{"formula": "L10 NiPd", "sg": "P4/mmm", "xc": "PBE", "net magnetic moment μ [μ_B/atom]": 0.54}
{"formula": "full-Heusler VCo₂Si(110) slab", "case": "8.0 Å film", "xc": "PW91", "E_vac − EF [eV]": 4.68}
{"formula": "α-GeS", "case": "nanosheet, 2 layers", "xc": "rev-vdW-DF2", "electron effective mass [mₑ]": 1.32}
{"formula": "CaCN2", "sg": "R-3m", "xc": "r2SCAN", "length of lattice vector a [Å]": 3.689, "lattice parameter c [Å]": 14.83, "lab value": "a = 3.701, c = 14.714 Å (diffraction)"}
{"formula": "Mo₃S₄Se₂", "case": "neutral sulfur-on-selenium antisite (S_Se) (site 2 of 2) in a sheet, 27-atom cell", "xc": "RPBE", "remark": "doubtful", "ionisation energy [eV]": 5.54}
{"formula": "Ag₃Sb", "sg": "Pmmn, orthorhombic", "xc": "PBE", "average DOS within approximately ±0.2 eV of the Fermi level [states/eV per atom]": 0.252}
{"formula": "WGeSi(010) slab", "sg": "Cmcm, orthorhombic", "case": "12.1 Å film", "xc": "PBE", "surface formation energy [J/m²]": 1.81}
{"formula": "TiMoN₂O₂(001) slab", "sg": "C2/m, monoclinic", "case": "12.6 Å film", "xc": "optB88-vdW", "ionisation energy [eV]": 6.49}
{"formula": "Ge2Sb2Te5", "sg": "Cm", "case": "neutral Ge vacancy (site 1 of 2), 36-atom cell", "xc": "PBEsol", "average outward movement of the atoms coordinating the defect site [Å]": -0.058, "maximum host-atom displacement [Å]": 0.440}
{"formula": "Ac₄O₄Br₃Cl", "sg": "I4mm, tetragonal", "xc": "MACE-MPA-0+D3(BJ) (machine-learned potential)", "maximum zone-centre vibrational frequency of the computational cell [cm^-1]": 485.6, "E_mix (ref. AcOCl and AcOBr, both P4/nmm) [meV per atom]": 5.01}
{"formula": "alpha-Ga", "xc": "PBEsol", "length of lattice vector a [Å]": 4.504, "unit-cell parameter b [Å]": 7.651, "lattice parameter c [Å]": 4.505, "lab value": "a = 4.52 Å (A11, 293 K, on the paper's own axes)"}
{"formula": "B1 ScN(001) slab", "case": "15.8 Å film", "xc": "PBEsol", "remark": "doubtful: it includes the strain energy of another functional's geometry", "surface formation energy [J/m²]": 1.38}